{"compound": "β-GaS", "system": "isolated sheet, 3 ML", "method": "PBE+D3(BJ)", "VBM depth below vacuum [eV]": 5.8, "experimental value": "GaS (P63/mmc): ionisation energy 6.5 eV"}
{"compound": "TiNiSi", "space_group": "F-43m, #216", "system": "(110) surface, 7.9 Å thick film", "method": "DFT (PBE)", "VBM depth below vacuum [eV]": 4.1}
{"compound": "ordered AgAl0.5Ga0.5AsI", "space_group": "C2, #5", "system": "(100) surface, 6.1 Å thick film", "method": "PBEsol+D3", "VBM depth below vacuum [eV]": 4.7}
{"compound": "As2Se3", "space_group": "P21/c, #14", "system": "isolated sheet, 2 ML", "method": "PBEsol+D3(BJ)", "VBM depth below vacuum [eV]": 5.1}
{"compound": "zinc-blende AlP", "system": "(110) surface, 7.8 Å thick film", "method": "DFT (PBEsol)", "VBM depth below vacuum [eV]": 5.8}
{"compound": "alpha′-Ga2S3", "space_group": "Cc, #9", "system": "(010) surface, 9.6 Å thick film", "method": "DFT (PBEsol)", "VBM depth below vacuum [eV]": 6.2}
{"compound": "MgI2", "system": "substitutional Cl on the I site (Cl_{I}) in a sheet, on 1 of 24 sublattice sites", "method": "hybrid DFT (HSE06)", "VBM depth below vacuum [eV]": 7.2}
{"compound": "polar orthorhombic ZrO2", "system": "(100) surface, 7.9 Å thick film", "method": "PW91", "VBM depth below vacuum [eV]": 7.4}
{"compound": "BAs", "space_group": "P63/mmc, #194", "system": "isolated sheet, 2 ML", "method": "DFT (r2SCAN)", "remark": "doubtful: the k-points may have missed a band edge, or a crossing of bands", "VBM depth below vacuum [eV]": 5.2}
{"compound": "Ta2O5", "space_group": "Pmmn, #59", "system": "(010) surface, 6.6 Å thick film", "method": "DFT (PBE)", "VBM depth below vacuum [eV]": 5.6}
{"compound": "β-Zn2V2O7", "space_group": "C2/m, #12", "system": "(110) surface, 10.1 Å thick film", "method": "DFT (PBEsol)", "VBM depth below vacuum [eV]": 7.5}
{"compound": "HfO2", "space_group": "P42/nmc", "system": "(100) surface, 10.7 Å film", "method": "DFT (PBE)", "VBM depth below vacuum [eV]": 5.6}
{"compound": "rock-salt PbTe", "system": "(001) surface, 19.3 Å thick film", "method": "hybrid DFT (HSE06)", "VBM depth below vacuum [eV]": 4.9, "experimental value": "PbTe (Fm-3m): ionisation energy 4.9 eV (photoemission threshold)"}
{"compound": "PbSnSeTe", "space_group": "R3m, #160", "system": "(11-20) surface, 4.5 Å thick film", "method": "LAK", "VBM depth below vacuum [eV]": 4.8}
{"compound": "rock-salt KCl", "space_group": "Fm-3m", "system": "(110) surface, 11.3 Å film", "method": "hybrid DFT (HSE06)", "VBM depth below vacuum [eV]": 6.7, "experimental value": "KCl (Fm-3m): ionisation energy 8.6 eV (slow-electron absorption)"}
{"compound": "BiSbTe3", "space_group": "R3m, #160", "system": "isolated sheet, 1L", "method": "SCAN", "VBM depth below vacuum [eV]": 5.2}
{"compound": "θ-Al2O3", "space_group": "C2/m, #12", "system": "(100) surface, 5.8 Å thick film", "method": "DFT (r2SCAN)", "VBM depth below vacuum [eV]": 7.3}
{"compound": "ordered AlAs0.25Sb0.75", "space_group": "R3m, #160", "system": "(11-20) surface, 10.7 Å thick film", "method": "hybrid DFT (HSE06)", "VBM depth below vacuum [eV]": 5.4}
{"compound": "CdP2SnS6", "space_group": "R-3", "system": "sheet, 2 layers", "method": "HSE06@PBE", "VBM depth below vacuum [eV]": 6.0}
{"compound": "SnGeSi4", "space_group": "Imm2, #44", "system": "(010) surface, 18.0 Å thick hydrogen-passivated film", "method": "WC", "VBM depth below vacuum [eV]": 4.1}
{"compound": "ordered Sb2Se1.5Te1.5", "space_group": "Cm, #8", "system": "isolated sheet, 2 ML", "method": "rev-vdW-DF2", "remark": "doubtful", "VBM depth below vacuum [eV]": 5.3}
{"compound": "Mg2BrCl3", "system": "sheet", "method": "rSCAN", "VBM depth below vacuum [eV]": 7.0}
{"compound": "chalcopyrite CuAlS2", "space_group": "I-42d, #122", "system": "(110) surface, 7.4 Å thick film", "method": "DFT (PBE)", "VBM depth below vacuum [eV]": 5.5}
{"compound": "HgAs2O6", "space_group": "P-31m, #162", "system": "(11-20) surface, 7.4 Å thick film", "method": "DFT (PBE)", "VBM depth below vacuum [eV]": 7.1}